DFT results

At the r2SCAN level, zinc-blende MgSe [F-43m] (at 1 GPa) shows a mean atomic volume of 26 Å³/atom.
According to rSCAN, V2WRh [P4/mmm] has a mean atomic volume of 14 Å³/atom.
According to r²SCAN+D3(BJ)-ATM, lithium rhodium sulfide (LiRhS₂) [P-3m1, No. 164] has a mean atomic volume of 15 Å³/atom.
According to r²SCAN+rVV10, ordered AlAs₀.₅Sb₀.₅ [P3m1, No. 156] (-1% biaxial strain in the (0001) plane) has a mean atomic volume of 26 Å³/atom.
According to OFR2, TiSiC₂ [P3m1, No. 156] has a mean atomic volume of 12 Å³/atom.
At the r2SCAN level, intermetallic Ti₅Pt₃ [P-4m2, No. 115] shows a mean atomic volume of 16 Å³/atom.
At the PET-OMat-S (machine-learned potential) level, Mo3Cu2Al3 [P3m1] shows a mean atomic volume of 16 Å³/atom.
According to SevenNet-0 (machine-learned potential), cerium scandium silicide (CeScSi) [I4/mmm, No. 139] (-3% biaxial strain in the (001) plane) has a mean atomic volume of 23 Å³/atom. As measured, unstrained CeScSi (I4/mmm) has a volume of 24.26 Å³/atom (diffraction).
At the PET-OMat-S (machine-learned potential) level, intermetallic Cd₃Sn [Pm-3m, No. 221] shows a mean atomic volume of 25 Å³/atom.
According to vdW-DF3-opt1, lanthanum rhodium germanide (LaRhGe) [P4/nmm, No. 129] has a mean atomic volume of 21 Å³/atom.
According to PBEsol, ordered In₀.₅Sc₀.₅BN₂ [I-42m, No. 121] has a mean atomic volume of 10 Å³/atom.
According to HSE06, Cr₂AlB₂ MAB phase has a mean atomic volume of 9 Å³/atom.
At the LDA level, rubidium bismuth telluride (RbBiTe₂) [R-3m, No. 166] shows a mean atomic volume of 36 Å³/atom.
At the HISS level, CdInPS [R3m, No. 160] shows a mean atomic volume of 25 Å³/atom.
According to LDA, ordered Cd₀.₅Zn₀.₅PbSb₀.₅P₁.₅ [P1, No. 1] (at 8 GPa) has a mean atomic volume of 23 Å³/atom.
According to optB88-vdW, LaRhP [I41md] has a mean atomic volume of 21 Å³/atom.
According to PET-OMat-S (machine-learned potential), Cs2PbBr4 [C2/m] (+1% biaxial strain in the (010) plane) has a mean atomic volume of 43 Å³/atom.
At the r2SCAN level, ordered Mg₀.₂₅Cd₀.₇₅Ge₂ [R-3m, No. 166] shows a mean atomic volume of 22 Å³/atom.
According to r2SCAN, ordered ZnS₀.₆Te₀.₄ [C2, No. 5] has a mean atomic volume of 23 Å³/atom.
According to Hartree-Fock+SOC, ordered PbMgS₀.₅TeSe₀.₅ [Amm2, No. 38] (remark: doubtful: it relaxed to a cell whose proportions differ from the given one's by over 8%) has a mean atomic volume of 34 Å³/atom.
At the r²SCAN-L level, RbLiO2 [P63/mmc] shows a mean atomic volume of 14 Å³/atom.
According to HSEsol+SOC, K2Li2STe [P4mm] has a mean atomic volume of 25 Å³/atom.
According to PET-MAD-S 1.6+D3(BJ) (machine-learned potential), Fr2SeS2 [Cmc21] has a mean atomic volume of 37 Å³/atom.
According to r2SCAN, Au4Si [I-42m] (-3% uniaxial strain along [110]) has a mean atomic volume of 18 Å³/atom.
At the PBEsol level, Ga4P3As [Pmm2] shows a mean atomic volume of 21 Å³/atom.
According to PBEsol, wurtzite boron monoarsenide [P6₃mc, No. 186] (+0.5% biaxial strain in the (10-10) plane) has a mean atomic volume of 14 Å³/atom. When unstrained BAs (F-43m) is measured, the volume is 13.63 Å³/atom (diffraction).
At the HSE06 level, AlB₂PAs₂ [Imm2, No. 44] shows a mean atomic volume of 16 Å³/atom.
At the revPBE0 level, Ga₄BAs₅ [I-4m2, No. 119] shows a mean atomic volume of 21 Å³/atom.
At the r2SCAN level, PbAl₂Si₂O₈ [P-3, No. 147] shows a mean atomic volume of 14 Å³/atom.
At the r2SCAN level, wurtzite cadmium(II) selenide [P6₃mc, No. 186] (at 2 GPa) shows a mean atomic volume of 28 Å³/atom. Measurements on CdSe (P63mc) at ambient pressure find a volume of 28.05 Å³/atom (diffraction).
At the SG4 level, InGa5NPBi4 [Pmm2] shows a mean atomic volume of 26 Å³/atom.
According to LAK, scandium gallium nitride (ScGa₂N₃) [Immm, No. 71] has a mean atomic volume of 10 Å³/atom.